First-principles data

formula  space group  system  functional  remark  volume [Å³ per atom]  expt.
ordered Cd0.5Mg0.5S  R3m, #160  +1.5% biaxial strain in the (0001) plane  SevenNet-0 (machine-learned potential)  -  25.0  -
Na2O  Pn-3m, #224  -  r²SCAN  -  20.7  Na2O (Fm-3m): volume 14.25 Å³/atom (diffraction)
zincblende CGe  -  -  PBEsol+D3(BJ)  -  11.8  -
Cd3PbS4  Pm-3m, #221  -  r²SCAN  -  21.9  -
C3HfMoTa  P-3m1, #164  -0.75% uniaxial strain along [11-20]  PET-MAD-S 1.6 (machine-learned potential)  -  11.2  -
Sr2HfNbO6  I4/m  -  MACE-MPA-0 (machine-learned potential)  -  13.8  -
HgMgS2  P3m1  +2% uniaxial strain along [0001]  SevenNet-l3i5 (machine-learned potential)  -  25.3  -
Al4CoPt  P4/mmm, #123  -  LDA  -  15.6  -
Al2AsBi2In  Cm, #8  -  GGA-PBE  -  31.5  -
O2PbSTi  P4/mmm, #123  -  GGA-PBE  -  15.7  -
anatase-type O2Sn  I4_1/amd, #141  -  MACE-MPA-0 (machine-learned potential)  -  14.1  O2Sn (P42/mnm): volume 11.91 Å³/atom (diffraction)
SnF2Br2  Cmmm  -  CHGNet 0.3.0+D3(BJ) (machine-learned potential)  -  29.9  -
ordered Sn0.25Si0.75  P-4m2, #115  -  GFN1-xTB (tight binding)  -  24.1  -
Hf2N5Nb2Zr  R-3m, #166  -  GGA-PBE  -  11.4  -
CrZrCN  R3m  -1.5% biaxial strain in the (0001) plane  GGA-PBEsol  not the ground state  10.2  -
Li2MgPb  Fm-3m  -  LDA  -  18.2  volume 19.49 Å³/atom (diffraction)
In2Ga5P7  R3m  +1.5% biaxial strain in the (0001) plane  PET-OMat-S (machine-learned potential)  -  22.9  -
ordered In0.5Al0.5P0.5Sb0.5  P3m1, #156  -  GGA-PBE  -  27.9  -
GeSiTaTi  Pmmm, #47  +2.25% biaxial strain in the (001) plane  PET-OMat-S (machine-learned potential)  -  16.2  -
FePtNi  P3m1  +1.6% biaxial strain in the (11-20) plane  MACE-MPA-0 (machine-learned potential)  -  13.5  -
BN  F-43m, #216  at 1.5 GPa  r²SCAN  -  5.9  BN (F-43m) at ambient pressure: volume 5.91 Å³/atom (diffraction)
CaMgO2  P4/mmm, #123  -  SevenNet-0 (machine-learned potential)  -  12.1  -
BiP3  R-3m, #166  at 2 GPa  PET-MAD-S 1.6 (machine-learned potential)  -  22.6  -
MgO3Sn  R3c, #161  -  GGA-PBE  doubtful: the cell isn't fully relaxed  11.8  -
F4Sn  I4/mmm, #139  +1.6% biaxial strain in the (001) plane  LDA  -  12.5  unstrained F4Sn (I4/mmm): volume 13.01 Å³/atom (diffraction)
GeSc2SeTe3  Imm2, #44  at 1.5 GPa  PET-OMAD-S (machine-learned potential)  -  26.2  -
LaO3Sc  P3m1, #156  -  LDA  -  13.3  LaO3Sc (Pnma): volume 13.31 Å³/atom (diffraction)
CGe2Pb2Ta  P3m1, #156  -  PET-OMat-S (machine-learned potential)  -  23.4  -
HgZnTe2  P63mc  -  GGA-PBE  -  33.1  -
rocksalt NSc  -  -  r²SCAN  -  11.4  volume 11.46 Å³/atom (diffraction)
ordered Sn0.25Si0.75O2  Cmmm, #65  -  PET-OMAD-S (machine-learned potential)  -  8.9  -
AlB5N6  R32, #155  +1.6% uniaxial strain along [11-20]  GFN1-xTB (tight binding)  doubtful: it relaxed to a cell whose proportions differ from the given one's by over 8%  10.4  -